Simulation summary

## SrPt2Ge (Cmcm)
PBE results
volume: 21.5 Å³/atom

## potassium metavanadate (Pnma)
r2SCAN results
density: 2.88 g/cm³
energy above competing phases: 20 meV/atom
cohesive energy: 5.33 eV/atom
measured: KVO3 (orthorhombic, Pbcm): density 2.9 g/cm³ (directly measured)

## CeMo2Fe10 (Immm)
r2SCAN results
largest atomic moment: 2.94 μB
magnetisation: 1.47 T
size of the spin polarisation at Fermi level: 28 %

## SrSO4 (I41/amd)
r2SCAN results
volume: 14.0 Å³/atom
measured: SrSO4 (Pnma): volume 12.79 Å³/atom (diffraction)